{"compound": "rutile NbO2", "system": "external pressure of 4 GPa", "method": "WC", "volume [Å³ per atom]": 11.5, "measured": "NbO2 (I41/a) at ambient pressure: volume = 11.72 Å³/atom (diffraction)"}
{"compound": "ordered GaTe0.25Se0.25S0.5", "space_group": "P3m1, No. 156", "method": "PET-OMAD-S+D3(BJ) (machine-learned potential)", "volume [Å³ per atom]": 22.6}
{"compound": "Ge15Si", "space_group": "P3m1", "system": "-1.2% biaxial strain in the (0001) plane", "method": "GFN1-xTB (tight binding)", "volume [Å³ per atom]": 23.8}
{"compound": "α-cristobalite-like CO2", "space_group": "P41212", "method": "rev-vdW-DF2", "volume [Å³ per atom]": 7.6, "measured": "CO2 (Pa-3): volume = 14.82 Å³/atom (150 K, diffraction)"}
{"compound": "CeGa2O6Pb", "space_group": "R32, No. 155", "system": "-1.5% strain applied along the [0001] axis", "method": "MACE-MPA-0 (machine-learned potential)", "volume [Å³ per atom]": 12.0}
{"compound": "ordered W0.25Mo0.75S2", "space_group": "Pmm2, No. 25", "method": "r²SCAN+rVV10", "volume [Å³ per atom]": 18.1}
{"compound": "MoRu3Si3Zr2", "space_group": "Amm2, No. 38", "method": "DFT-LDA", "volume [Å³ per atom]": 14.7}
{"compound": "Ba2O6SnTi", "space_group": "P4/mmm, No. 123", "method": "DFT (PBEsol)", "volume [Å³ per atom]": 13.3}
{"compound": "AgNbO3", "space_group": "R-3, No. 148", "method": "DFT (PBEsol)", "volume [Å³ per atom]": 13.2, "measured": "AgNbO3 (Pbcm): volume = 12.15 Å³/atom (292 K, diffraction)"}
{"compound": "Se2Ta", "space_group": "P6_3/mmc, No. 194", "method": "PBE+D3(BJ)", "volume [Å³ per atom]": 21.5, "measured": "volume = 21.58 Å³/atom (diffraction)"}
{"compound": "ThCr2Si2-type Co2LaP2", "space_group": "I4/mmm, No. 139", "system": "AFM stacking of FM (001) layers", "method": "DFT (PBE)", "volume [Å³ per atom]": 16.1}
{"compound": "SnSiO4", "space_group": "F222", "method": "MACE-MPA-0 (machine-learned potential)", "volume [Å³ per atom]": 17.7}
{"compound": "CuAl2-type CrSb2", "system": "AFM stacking of FM (110) layers", "method": "DFT (PBEsol)", "volume [Å³ per atom]": 19.3, "measured": "CrSb2 (Pnnm): volume = 22.59 Å³/atom (diffraction)"}
{"compound": "wurtzite CSi", "system": "input structure: wurtzite (B4)", "method": "r2SCAN meta-GGA", "volume [Å³ per atom]": 10.3, "measured": "volume = 10.34 Å³/atom (diffraction)"}
{"compound": "FePtNi2", "space_group": "R-3m", "method": "SevenNet-0 (machine-learned potential)", "volume [Å³ per atom]": 12.4}
{"compound": "AsNb", "space_group": "I4_1md, No. 109", "method": "DFT (PBE)", "volume [Å³ per atom]": 17.7, "measured": "volume = 17.39 Å³/atom (diffraction)"}